DFT results

β-CuCNS (P6<sub>3</sub>mc, hexagonal) (under biaxial strain of +1% in the (10-10) plane, other dimensions fixed) was studied in DFT (PBEsol), where its calculated lowest direct band-gap energy E<sub>dir</sub> equals 2.253 eV. Measurements on CuCNS (rhombohedral beta-CuCNS, R3m) find a smallest direct gap of 3.84 eV (film, UV-vis absorption).

Within hybrid DFT (HSE06), Ge1 I1 O6 Rb1 (P312, trigonal) is found to have a calculated lowest direct band-gap energy E<sub>dir</sub> of 4.861 eV.

Ag3 P1 Se4 (Pmn2<sub>1</sub>, orthorhombic) was studied in evGW0@r2SCAN, where its calculated lowest direct band-gap energy E<sub>dir</sub> equals 1.488 eV.

Within DD-r2SCANH, kesterite Ag<sub>2</sub>ZnSiS<sub>4</sub> is found to have a calculated lowest direct band-gap energy E<sub>dir</sub> of 3.404 eV. In experiments on Ag2ZnSiS4 (monoclinic, Pc), the band gap is 3.28 eV (direct).

Ga1 Se2 Y1 (R-3m, rhombohedral) was studied in DFT (PBEsol) (remark: doubtful: the gap is so narrow that the bands may be crossed or inverted), where its calculated lowest direct band-gap energy E<sub>dir</sub> equals 1.098 eV.

Al5 Ga1 Sb6 (C222, orthorhombic) was studied in M08-HX, where its calculated lowest direct band-gap energy E<sub>dir</sub> equals 3.399 eV.

Within hybrid DFT (HSE06), Ag3 Na3 Sb2 (R-3m, rhombohedral) (+2% [0001] uniaxial strain, lateral dimensions fixed) is found to have a calculated lowest direct band-gap energy E<sub>dir</sub> of 1.109 eV, a total energy per atom referenced to zero strain of 1.408 meV per atom and a longitudinal stress in uniaxial tension (+) or compression (−) of 0.832 GPa.

Within hybrid DFT (HSE06), hexagonal H<sub>4</sub>NF (external pressure of 6 GPa) is found to have a calculated lowest direct band-gap energy E<sub>dir</sub> of 8.314 eV.